Simulation summary

With PET-OMAD-S+D3(BJ) (machine-learned potential), we obtain for tetragonal MgCdTe<sub>2</sub> (magnesium cadmium telluride) in P-4m2 a volume of 32.5 Å³/atom.
Calculations on CoCuAl2 in Fm-3m with GGA-PBEsol yield a volume of 12.0 Å³/atom.
Calculations on cubic Ta-Nb-Mo compound TaNbMo<sub>2</sub> in Fm-3m with PET-MAD-S 1.6 (machine-learned potential) yield a volume of 16.8 Å³/atom.
With PET-OMAD-S (machine-learned potential), we obtain for lonsdaleite elemental silicon (under uniaxial strain of +0.8% in the [11-20] direction) a volume of 20.1 Å³/atom. In experiments on unstrained Si (Fd-3m), the volume is 20.02 Å³/atom (300 K, diffraction).
With GGA-PBEsol, we obtain for body-centered cubic elemental tantalum a volume of 17.7 Å³/atom. As measured, it has a volume of 18.01 Å³/atom (diffraction).
With rev-vdW-DF2, we obtain for c-boron nitride a volume of 5.9 Å³/atom. In experiments on BN (F-43m), the volume is 5.91 Å³/atom (diffraction).
With GGA-PBEsol, we obtain for HgF2 in Fm-3m a volume of 14.2 Å³/atom. Experiment gives it a volume of 14.17 Å³/atom (diffraction).
With GGA-PBEsol, we obtain for c-boron monoarsenide a volume of 13.6 Å³/atom. When it is measured, the volume is 13.63 Å³/atom (diffraction).
Calculations on rock-salt ScP in Fm-3m with GGA-PBEsol yield a volume of 18.1 Å³/atom. In the lab, ScP (Fm-3m) shows a volume of 18.74 Å³/atom (diffraction).
Calculations on zinc-blende GaSb in F-43m (+2% uniaxial strain along [001]) with SevenNet-l3i5+D3(BJ) (machine-learned potential) yield a volume of 27.6 Å³/atom.
With GGA-PBEsol, we obtain for Au2Bi in Fd-3m (at 4 GPa) a volume of 20.3 Å³/atom. Measurements on Au2Bi (Fd-3m) at ambient pressure find a volume of 20.87 Å³/atom (diffraction).
With PET-OMAD-S (machine-learned potential), we obtain for TaSiAs in P4/nmm a volume of 15.8 Å³/atom. In the lab, it shows a volume of 16.03 Å³/atom (diffraction).
Calculations on tetragonal LaIrSi<sub>3</sub> (lanthanum iridium silicide) in I4mm (biaxially strained by +2% in the (001) plane) with PW91 yield a volume of 18.9 Å³/atom. In the lab, unstrained LaIrSi3 (I4mm) shows a volume of 18.04 Å³/atom (diffraction).
Calculations on rock-salt SrO in Fm-3m with GGA-PBEsol yield a volume of 16.9 Å³/atom. In experiments on it, the volume is 17.19 Å³/atom (298 K, diffraction).
With GGA-PBEsol, we obtain for β-trilithium nitride a volume of 8.4 Å³/atom. Experiment gives Li3N (P6/mmm) a volume of 11.36 Å³/atom (diffraction).
With PBEsol+D3, we obtain for hexagonal H<sub>2</sub>CdO<sub>2</sub> (biaxially strained by +1% in the (0001) plane) a volume of 9.3 Å³/atom. Measurements on unstrained H2CdO2 (Cm) find a volume of 9.85 Å³/atom (diffraction).
Calculations on tetragonal W-Ir-Cu compound WIr<sub>2</sub>Cu in P4/mmm with r²SCAN yield a volume of 14.0 Å³/atom.
With r²SCAN, we obtain for orthorhombic Ba-Sn compound BaSn in Cmcm a volume of 40.0 Å³/atom. As measured, BaSn (Cmcm) has a volume of 38.53 Å³/atom (diffraction).
With GGA-PBEsol, we obtain for CuZnN in F-43m a volume of 10.7 Å³/atom.
With r²SCAN, we obtain for orthorhombic Zr<sub>3</sub>NbN<sub>4</sub> (zirconium niobium nitride) in Cmmm a volume of 11.7 Å³/atom.
Calculations on tetragonal V-Cd compound VCd<sub>3</sub> in I4/mmm with r²SCAN yield a volume of 19.9 Å³/atom.
Calculations on GaAs (gallium monoarsenide) (biaxially strained by +4.5% in the (001) plane) with GGA-PBE yield a volume of 24.9 Å³/atom. In experiments on unstrained GaAs (F-43m), the volume is 22.59 Å³/atom (diffraction).
With Tersoff (force field), we obtain for wurtzite carborundum (biaxially strained by +3% in the (10-10) plane) a volume of 10.9 Å³/atom. When unstrained SiC (P63mc) is measured, the volume is 10.34 Å³/atom (diffraction).
Calculations on tetragonal Ti-Ag compound TiAg in P4/nmm with GGA-PBE yield a volume of 17.2 Å³/atom. Experiment gives TiAg (P4/mmm) a volume of 17.17 Å³/atom (diffraction).
With GGA-PBEsol, we obtain for tetragonal LaSCl (lanthanum sulfochloride) in P4/nmm a volume of 26.1 Å³/atom. When LaSCl (Pbcm) is measured, the volume is 28.01 Å³/atom (diffraction).
Calculations on fcc calcium metal in Fm-3m (at 3 GPa) with r2SCAN+D3(BJ) yield a volume of 37.1 Å³/atom. Measurements on Ca (Fm-3m) at ambient pressure find a volume of 43.34 Å³/atom (diffraction).
Calculations on rock-salt lead monoselenide (at 8 GPa) with GGA-PBEsol yield a volume of 25.3 Å³/atom. Experimentally, PbSe (Fm-3m) at ambient pressure has a volume of 28.45 Å³/atom (120 K, diffraction).
Calculations on WRuSi in F-43m with r²SCAN yield a volume of 16.2 Å³/atom.
Calculations on tetragonal InAl<sub>2</sub>As<sub>2</sub>Sb in I-4m2 with PET-OMAD-S (machine-learned potential) yield a volume of 26.6 Å³/atom.
Calculations on tetragonal InAl<sub>2</sub>Sb<sub>2</sub>As in I-4m2 with GGA-PBEsol yield a volume of 28.6 Å³/atom.
With PET-OMAD-S (machine-learned potential), we obtain for half-Heusler MgNiBi in F-43m a volume of 19.7 Å³/atom.
With GGA-PBEsol, we obtain for cubic Ba<sub>2</sub>Cl<sub>3</sub>F in Pn-3m a volume of 29.0 Å³/atom.